Calculated properties

[RS-DDH] KTe₃O₆F (R-3): calculated largest energy gap near the Fermi level = 5.276 eV, calculated gap between the highest occupied and lowest unoccupied levels = 5.276 eV
[hybrid DFT (HSE06)] MgZrIrIn (F-43m), Hg substituting for In, 1 in 8 (remark: doubtful: the k-mesh, or the interpolation on it, may be too coarse): calculated largest energy gap near the Fermi level = 0.974 eV
[hybrid DFT (HSE06)] CaPS3, neutral P vacancy in a sheet, 40-atom cell: calculated largest energy gap near the Fermi level = 1.558 eV, calculated gap between the highest occupied and lowest unoccupied levels = 1.370 eV, total spin magnetic moment of the cell = 1 Bohr magnetons, largest on-site spin moment = 0.192 Bohr magnetons
[hybrid DFT (HSE06)] tetragonal AgGaS₂: calculated largest energy gap near the Fermi level = 2.275 eV, calculated gap between the highest occupied and lowest unoccupied levels = 2.275 eV [lab value: band gap 2.7 eV (300 K, thermal gap)]
[DFT (PBEsol)] Cd₃Zn₃S₂Se₄ (Pm): calculated largest energy gap near the Fermi level = 0.681 eV, calculated gap between the highest occupied and lowest unoccupied levels = 0.681 eV
[DSH] AgAlSiTe₄ (I-4), neutral point defect Te_Ag, calculated in a cell of 35 atoms: calculated largest energy gap near the Fermi level = 0.891 eV, calculated gap between the highest occupied and lowest unoccupied levels = 0.891 eV, total spin magnetic moment of the cell = 1 Bohr magnetons, largest on-site spin moment = 0.356 Bohr magnetons
[DFT (PBEsol)] Al₇NAs₆ (R3): calculated largest energy gap near the Fermi level = 1.165 eV, calculated gap between the highest occupied and lowest unoccupied levels = 1.165 eV
[DFT (PBEsol)] wurtzite GaP (P63mc), Fe substituting for Ga, 1 in 18: calculated largest energy gap near the Fermi level = 0.319 eV, calculated gap between the highest occupied and lowest unoccupied levels = 0.000 eV [lab value: GaP (P63mc): band gap 2.19 eV (nanostructure, film, 10 K, photoluminescence excitation)]
[hybrid DFT (HSE06)] Ba₂SiS₄ (P2₁/m), neutral point defect Vac_S (site 1 of 3), calculated in a cell of 28 atoms: calculated largest energy gap near the Fermi level = 2.879 eV, calculated gap between the highest occupied and lowest unoccupied levels = 2.879 eV
[DFT (r2SCAN)] ordered GeS₀.₃₇₅Te₀.₆₂₅ (Cm), neutral point defect Liᵢ, calculated in a cell of 32 atoms: calculated largest energy gap near the Fermi level = 0.238 eV, calculated gap between the highest occupied and lowest unoccupied levels = 0.000 eV
[DSH] MgAl2O4 (Cmcm), P substituting for Mg, 16.7% P: calculated largest energy gap near the Fermi level = 4.218 eV, calculated gap between the highest occupied and lowest unoccupied levels = 4.218 eV, total spin magnetic moment of the cell = 1 Bohr magnetons, largest on-site spin moment = 0.266 Bohr magnetons
[r²SCAN+D3(BJ)] ScGe₂TaO₈ (I-4m2): calculated largest energy gap near the Fermi level = 4.389 eV, calculated gap between the highest occupied and lowest unoccupied levels = 4.389 eV
[GW (G0W0 from r²SCAN)] ilmenite-type ZnTiO3 (R-3), Cd substituting for Zn, 25% Cd: calculated largest energy gap near the Fermi level = 5.053 eV, calculated gap between the highest occupied and lowest unoccupied levels = 5.053 eV [lab value: undoped ZnTiO3 (R-3): band gap 3.06 eV]
[hybrid DFT (HSE06)] alpha-Zn₃P₂, point defect Co_Zn (site 2 of 3), on 1 of 24 sublattice sites: calculated largest energy gap near the Fermi level = 1.092 eV, calculated gap between the highest occupied and lowest unoccupied levels = 1.092 eV, total spin magnetic moment of the cell = 3 Bohr magnetons, largest on-site spin moment = 2.430 Bohr magnetons [lab value: undoped Zn3P2 (tetragonal, P42/nmc): band gap 1.5 eV (direct)]
[DD-PBE0] MgCdZnO₃ (P-4m2), neutral point defect Vac_Zn, calculated in a cell of 48 atoms (remark: doubtful): calculated largest energy gap near the Fermi level = 1.926 eV
[r²SCAN+rVV10] Cu₂AlBSe₄ (I-4), point defect Ni_B, on 1 of 4 sublattice sites: calculated largest energy gap near the Fermi level = 1.103 eV, calculated gap between the highest occupied and lowest unoccupied levels = 0.000 eV
[DD-PBE0] YSc5InN7 (R3m), Pb substituting for Sc (site 2 of 5), 1 in 15: calculated largest energy gap near the Fermi level = 0.668 eV, calculated gap between the highest occupied and lowest unoccupied levels = 0.480 eV, total spin magnetic moment of the cell = 1 Bohr magnetons, largest on-site spin moment = 0.195 Bohr magnetons
[DD-r²SCANH] ZrSSe (Pmn21), Te substituting for S (site 2 of 2), 25% Te: calculated largest energy gap near the Fermi level = 0.505 eV, calculated gap between the highest occupied and lowest unoccupied levels = 0.505 eV [lab value: undoped ZrSSe (alloy, P-3m1): band gap 1.32 eV (optical absorption)]
[DFT (r2SCAN)] ordered Cd₀.₄Zn₀.₆Te (R3m), neutral point defect Zn_Te (site 4 of 5), calculated in a cell of 40 atoms: calculated largest energy gap near the Fermi level = 0.246 eV, calculated gap between the highest occupied and lowest unoccupied levels = 0.000 eV [lab value: Cd0.4Zn0.6Te (alloy, zinc blende, F-43m): optical gap 1.7 eV (film, direct; thermally evaporated, annealed at 400 C in Ar, UV-VIS-NIR spectroscopy)]
[hybrid DFT (HSE06)] Cu₂HgSnTe₄ (I-42m), point defect Lu_Sn, on 1 of 4 sublattice sites: calculated largest energy gap near the Fermi level = 0.491 eV, calculated gap between the highest occupied and lowest unoccupied levels = 0.000 eV
[DSH] Ag₂SO₃ (P2₁/c), point defect Sb_S, on 1 of 8 sublattice sites: calculated largest energy gap near the Fermi level = 2.933 eV, calculated gap between the highest occupied and lowest unoccupied levels = 1.342 eV, total spin magnetic moment of the cell = 1 Bohr magnetons, largest on-site spin moment = 0.249 Bohr magnetons [lab value: undoped Ag2SO3 (P21/c): optical gap 3.31 eV (powder, UV-vis diffuse reflectance)]
[optPBE-vdW] LuO₂ (C2/m): calculated largest energy gap near the Fermi level = 4.006 eV, calculated gap between the highest occupied and lowest unoccupied levels = 4.006 eV
[hybrid DFT (HSE06)] Ba₂LaRuO₆ (P-1) (remark: not the ground state): calculated largest energy gap near the Fermi level = 2.205 eV, calculated gap between the highest occupied and lowest unoccupied levels = 2.205 eV, largest on-site spin moment = 1.886 Bohr magnetons [lab value: ordered moment 1.96 μB (powder, for Ru, neutron diffraction)]
[TM] Zn₂SiF₈ (C2/m): calculated largest energy gap near the Fermi level = 4.636 eV, calculated gap between the highest occupied and lowest unoccupied levels = 4.636 eV
[B1WC] Rb₂LiCoCl₆ (P-3m1), neutral point defect Hᵢ, calculated in a cell of 30 atoms (remark: doubtful): calculated largest energy gap near the Fermi level = 0.990 eV, calculated gap between the highest occupied and lowest unoccupied levels = 0.990 eV
[hybrid DFT (HSE06)] cubic CsMnCl₃, neutral point defect Vac_Mn, calculated in a cell of 40 atoms: calculated largest energy gap near the Fermi level = 2.999 eV, total spin magnetic moment of the cell = 3 Bohr magnetons, largest on-site spin moment = 4.504 Bohr magnetons
[hybrid DFT (HSE06)] Ag2ZnI4 (Pmn21), Hg substituting for Zn, 1 in 4: calculated largest energy gap near the Fermi level = 2.848 eV, calculated gap between the highest occupied and lowest unoccupied levels = 2.848 eV
[DFT (PBEsol)] InGa₄Al₃As₈ (Pm), point defect Si_Ga (site 4 of 4), on 1 of 16 sublattice sites: calculated largest energy gap near the Fermi level = 0.460 eV, calculated gap between the highest occupied and lowest unoccupied levels = 0.000 eV
[HISS] H3OBr, sheet: calculated largest energy gap near the Fermi level = 6.890 eV, calculated gap between the highest occupied and lowest unoccupied levels = 6.890 eV
[hybrid DFT (HSE06)] Cd2Hg2Se3Te (P1), Bi substituting for Hg (next to 2 Se and 2 Te), 1 in 8: calculated largest energy gap near the Fermi level = 0.874 eV, calculated gap between the highest occupied and lowest unoccupied levels = 0.000 eV
[hybrid DFT (HSE06)] TiSi₃C₄ (Amm2): calculated largest energy gap near the Fermi level = 2.378 eV, calculated gap between the highest occupied and lowest unoccupied levels = 2.378 eV
[M06-SX] KTlTe₅ (Cm), point defect Cs_K, on 1 of 4 sublattice sites: calculated largest energy gap near the Fermi level = 0.810 eV, calculated gap between the highest occupied and lowest unoccupied levels = 0.810 eV